Calculated properties

Na3ScI6 (space group Fm-3m), P = 6 GPa; PET-MAD-S 1.6 (machine-learned potential); average volume per atom 33.2 Å^3/atom
ordered Sr0.5Ca0.5O (space group R-3m), P = 4 GPa; PET-MAD-S 1.6 (machine-learned potential); C44 79.64 GPa
ordered Ge0.75Si0.25O2 (space group C2/m); PBEsol; calculated E_gap 2.11 eV
KLiNb2O6 (space group R32); PBE; m_e* 0.48 m0
monoclinic hafnium(IV) oxide (space group P21/c), +2.4% biaxial strain parallel to (001), zero out-of-plane strain; PBEsol; m_e* 1.40 m0
YScInN3 (space group P3m1); vdW-DF2; C33 288.3 GPa; C44 55.77 GPa; Voigt-Reuss-Hill Poisson ratio ν_VRH 0.283; isotropic aggregate V_P 6.438 km/s; transverse wave speed c_T in a polycrystalline solid 3.542 km/s; elastic-constant Debye temperature T_D 487.6 K
L12 TaRh3; PBEsol; average volume per atom 14.2 Å^3/atom; vs measured: volume = 14.38 Å³/atom (diffraction)
WReO6, freestanding sheet; PBEsol (remark: doubtful: it includes the strain energy of another functional's geometry); formation energy from the elements -1.81 eV per atom
Sc3Y2Al3N8 (space group Cm); r²SCAN; m_e* 0.49 m0
vanadium trialuminide (space group I4/mmm), same cell size and shape as TaAl3; PBEsol; average DOS within approximately ±0.2 eV of the Fermi level 0.240 states/eV per atom; average Fermi velocity 2.057 10⁵ m/s
Zr3Ag (space group Pm-3m), (001) biaxial strain, ε = -1%; PBEsol; average volume per atom 20.4 Å^3/atom; vs measured: unstrained Zr3Ag (P4/mmm): volume = 20.78 Å³/atom (diffraction)
V3Ti3Al2C4 (space group P3m1), +1.5% shear strain between [0001] and [1-100]; PBE; average nearest-neighbor distance ⟨d_NN⟩ 2.175 Å; shortest center-to-vertex distance in the Al coordination polyhedron 2.731 Å; maximum distance from Al to its first-shell neighbors 3.008 Å
AgLiTa2S6 (space group Cmmm); MACE-MPA-0 (machine-learned potential); Hill shear modulus 18.82 GPa; E_Hill 52.29 GPa; Voigt-Reuss-Hill Poisson ratio ν_VRH 0.389; isotropic aggregate V_P 4.399 km/s; transverse wave speed c_T in a polycrystalline solid 1.872 km/s; elastic-constant Debye temperature T_D 229.5 K
HfSnS2Se2 (space group Pm); rev-vdW-DF2; average volume per atom 24.9 Å^3/atom
MnRuGa2 (space group P4/mmm); PET-OMat-S (machine-learned potential); lowest Γ-point phonon frequency excluding acoustic modes (imaginary reported as negative) 131.7 1/cm
Ge2SSe (space group Pmn21), -1.5% uniaxial strain along [100]; r²SCAN; calculated E_gap 0.95 eV; vs measured: unstrained Ge2SSe (alloy, Pnma): band gap = 1.38 eV (polarised absorption and photoreflectance)
TaSbO5 (space group P2/m), (001) biaxial strain, ε = +0.8%; PBE; average volume per atom 14.2 Å^3/atom
PdNiSi2 (space group Pmn21), (100) biaxial strain, ε = +0.5%; PBE; maximum distance from Si to its first-shell neighbors 2.717 Å; relative change in the (100) interplanar spacing -0.638 %
SnGe3O7 (space group C2); PBEsol; average volume per atom 12.0 Å^3/atom
ZrNbCN (space group P4/mmm); PBEsol; density ρ 7.590 g/cm³; average nearest-neighbor distance ⟨d_NN⟩ 2.238 Å; cell parameter a 3.205 Å; unit cell dimension c 4.477 Å; Zr-site bond length averaged over the 6 nearest neighbours 2.257 Å
α-quartz SiO2 (space group P3221), +1.5% biaxial strain in the (11-20) plane; PET-MAD-S 1.6 (machine-learned potential); average volume per atom 13.0 Å^3/atom; vs measured: unstrained SiO2 (P3121): volume = 12.56 Å³/atom (diffraction)
Sc2GaAlO6 (space group Cm); SevenNet-0+D3(BJ) (machine-learned potential) (remark: without LO-TO splitting); ω_max(Γ) 746 1/cm
molybdenum mononitride (space group P63/mmc), (0001) biaxial strain, ε = -0.8%; PBEsol; average volume per atom 9.7 Å^3/atom; vs measured: unstrained MoN (P63mc): volume = 10.01 Å³/atom (diffraction)
Hf2ZrNbO8 (space group P-4m2), (110) biaxial strain, ε = -1%; PBEsol; relative change in the (110) interplanar spacing 0.494 %
Y2ScInN4 (space group R3m), (0001) biaxial strain, ε = -1.5%; vdW-DF-C09; harmonic mean of the directional hole effective masses 0.419 m0
TiTa3O8 (space group P2/m); PBEsol; density ρ 8.748 g/cm³; average nearest-neighbor distance ⟨d_NN⟩ 1.993 Å; cell parameter a 4.833 Å; unit-cell parameter b 2.919 Å; unit cell dimension c 9.671 Å; interaxial angle β in the conventional cell 90.58 °
Cu2MgSiS4 (space group P-3m1); MACE-MPA-0 (machine-learned potential); average volume per atom 19.7 Å^3/atom; vs measured: Cu2MgSiS4 (Pmn21): volume = 18.83 Å³/atom (293 K, diffraction)
WMoIrCu (space group Pmm2); PBEsol; cell parameter a 2.714 Å; unit-cell parameter b 4.358 Å; unit cell dimension c 4.776 Å; density ρ 15.74 g/cm³; average nearest-neighbor distance ⟨d_NN⟩ 2.681 Å
Cd5ZnO6 (space group P-3m1), at 10 GPa; MACE-MPA-0+D3(BJ) (machine-learned potential); average volume per atom 11.9 Å^3/atom
Ga4Al2P5Sb (space group Pm), same cell size and shape as Ga4Al2As5Sb; PBEsol; lowest Γ-point phonon frequency excluding acoustic modes (imaginary reported as negative) 58.98 1/cm
HfSi2Ge3 (space group I-4m2); MACE-MPA-0 (machine-learned potential) (remark: doubtful: it relaxed to a cell whose proportions differ from the given one's by over 8%); average volume per atom 23.6 Å^3/atom
Ag2InTaO5 (space group P4mm); r²SCAN; average volume per atom 14.4 Å^3/atom